DFT results

PBEsol run on CsYS2 (R3m, No. 160) finished: calculated E_g = 2.13 eV
r²SCAN+rVV10+SOC run on Cd4BeSeTe4 (I-4m2) finished: calculated E_g = 1.02 eV
r2SCAN run on Pb2ZnSnTe4 (P4mm, No. 99) finished: calculated E_g = 0.00 eV
HSE06 run on HfCu2Si2 (I4/mmm, No. 139) finished: calculated E_g = 0.00 eV
HSE06 run on Fe2AlSi (P4/mmm, No. 123), -3.6% biaxial strain in the (100) plane, other dimensions held finished: calculated E_g = 0.00 eV
TM run on In2Hf2O7 (C2/m, No. 12) finished: calculated E_g = 2.73 eV
evGW@r²SCAN run on NaNbO2 (R3m, No. 160) finished: calculated E_g = 2.47 eV
HSE06 run on ZnSb2 (Immm, No. 71), on the lattice of MgSb2 finished: calculated E_g = 0.00 eV
HSE06 run on Nb6C2ON3 (Cm) finished: calculated E_g = 0.00 eV
HSE06 run on Na2LiRhH6 (Fm-3m, No. 225) finished: calculated E_g = 4.23 eV
HSE06 run on 2H delafossite CuGaO2 finished: calculated E_g = 2.45 eV; vs experimental value: CuGaO2 (phase not stated): optical gap = 3.6 eV (direct absorption edge, at F and L points)
PBEsol run on Ti3Si4C7 (R3m, No. 160), -1% biaxial strain in the (10-10) plane finished: calculated E_g = 0.80 eV
r²SCAN+rVV10 run on TiCoAl (I4mm), -0.5% uniaxial strain along [001] finished: calculated E_g = 0.00 eV
HSE06 run on Mg3HgSe4 (Cmmm, No. 65), on the lattice of Mg3HgS4 finished: calculated E_g = 0.42 eV
HSE06 run on Ba4P2O (Cmce), -1% biaxial strain in the (001) plane finished: calculated E_g = 1.65 eV
r²SCAN+SOC run on TiPdRhGa (I-4m2, No. 119) finished: calculated E_g = 0.00 eV
PBE0+SOC run on OsSi4Sb4 (P1, No. 1) finished: calculated E_g = 1.99 eV
HSE06 run on Lu2C3N6 (R-3c, No. 167), -0.8% uniaxial strain along [1-100] finished: calculated E_g = 5.42 eV
HSE06 run on Mg2CdZnSe4 (I-42m, No. 121), on the lattice of Mg2CdZnS4 finished: calculated E_g = 3.21 eV
HSE12s run on In8SnPb (C2/m, No. 12), -1.6% biaxial strain in the (010) plane finished: calculated E_g = 0.00 eV
HSE06 run on Ti8Pd (I4/mmm, No. 139) finished: calculated E_g = 0.00 eV
HISS run on wurtzite BeS finished: calculated E_g = 5.12 eV; vs experimental value: BeS (F-43m): band gap = 5.5 eV
HSE06 run on Ag4OBrI (I4mm, No. 107) finished: calculated E_g = 0.92 eV
HSE03+SOC run on BaLa (P-3m1, No. 164) finished: calculated E_g = 0.00 eV
HISS run on CuAl2 (P21/m) finished: calculated E_g = 0.00 eV; vs experimental value: CuAl2 (CuAl2 type, I4/mcm): band gap = 0 eV (a metal, no gap)
HSE06 run on Co2Zn2Ge (P-3m1), -1.6% uniaxial strain along [11-20] finished: calculated E_g = 0.00 eV
PBEsol run on BaGeF6 (R-3m, No. 166), on the lattice of BaSiF6 finished: calculated E_g = 5.99 eV
HSE06 run on LaNi3Cu2 (P6/mmm, No. 191), +2.4% biaxial strain in the (0001) plane, other dimensions held finished: calculated E_g = 0.00 eV; vs experimental value: unstrained LaNi3Cu2 (Haucke compound, P6/mmm): band gap = 0 eV (a metal, no gap)
HSE06 run on CdHOBr (P63mc) finished: calculated E_g = 2.84 eV
HSE06 run on Ca2Cu3Ga (Cm, No. 8) finished: calculated E_g = 0.00 eV
vdW-DF2 run on Zr3TiP2Se4 (Pm, No. 6) finished: calculated E_g = 0.00 eV
PBEsol run on YAl2 (P6/mmm, No. 191), +1% biaxial strain in the (0001) plane finished: calculated E_g = 0.00 eV; vs experimental value: unstrained YAl2 (Fd-3m): band gap = 0 eV (a metal, no gap)